{"formula": "PtAu", "sg": "R-3m", "xc": "PBE", "mean atomic volume [A^3/atom]": 16.7}
{"formula": "CaC2-type LaC₂", "xc": "PBE", "mean atomic volume [A^3/atom]": 17.1, "experiment": "volume 16.95 Å³/atom (diffraction)"}
{"formula": "hcp Co", "sg": "P6₃/mmc", "xc": "PET-OMat-S (machine-learned potential)", "mean atomic volume [A^3/atom]": 10.8, "experiment": "volume 11.08 Å³/atom (diffraction)"}
{"formula": "Sr₄Hf₃ZrO₁₂", "sg": "P4/m", "xc": "PBEsol", "mean atomic volume [A^3/atom]": 13.5}
{"formula": "ordered In₀.₂Ga₀.₈Sb", "sg": "R3m", "xc": "PET-OMat-S (machine-learned potential)", "mean atomic volume [A^3/atom]": 31.3}
{"formula": "Au₄Ag", "sg": "Immm", "xc": "EAM (force field)", "mean atomic volume [A^3/atom]": 16.9}
{"formula": "alpha-AlH₃", "xc": "PBE", "mean atomic volume [A^3/atom]": 8.6, "experiment": "AlH3 (Pnnm): volume 9.52 Å³/atom (293 K, diffraction)"}
{"formula": "rhombohedral ScF₃", "sg": "R-3c", "xc": "PET-MAD-S 1.6 (machine-learned potential)", "mean atomic volume [A^3/atom]": 16.3, "experiment": "ScF3 (Pm-3m): volume 16.15 Å³/atom (300 K, diffraction)"}
{"formula": "ZrSn3O8", "sg": "Fmm2", "xc": "PBE", "mean atomic volume [A^3/atom]": 30.8}
{"formula": "willemite-II Si3N4", "sg": "I-43d", "xc": "PET-OMAD-S+D3(BJ) (machine-learned potential)", "mean atomic volume [A^3/atom]": 9.5, "experiment": "Si3N4 (P63/m): volume 10.40 Å³/atom (295 K, diffraction)"}
{"formula": "CuAg₅GaSn", "sg": "Amm2", "xc": "PET-OMat-S (machine-learned potential)", "mean atomic volume [A^3/atom]": 17.8}
{"formula": "trigonal LiNbO₃", "xc": "SevenNet-l3i5 (machine-learned potential)", "mean atomic volume [A^3/atom]": 11.1, "experiment": "volume 10.63 Å³/atom (293 K, diffraction)"}
{"formula": "ordered Ga₀.₅Al₀.₅Sb", "sg": "R3m", "xc": "PBE", "mean atomic volume [A^3/atom]": 30.1}
{"formula": "ZnP2O6", "sg": "C2/c", "xc": "RPBE", "mean atomic volume [A^3/atom]": 12.4, "experiment": "volume 11.31 Å³/atom (diffraction)"}
{"formula": "ordered Cd₀.₅Hg₀.₅S", "sg": "P-4m2", "xc": "r2SCAN", "mean atomic volume [A^3/atom]": 25.8}
{"formula": "Hf₂TiSnO₈", "sg": "Immm", "xc": "PBEsol", "mean atomic volume [A^3/atom]": 11.8}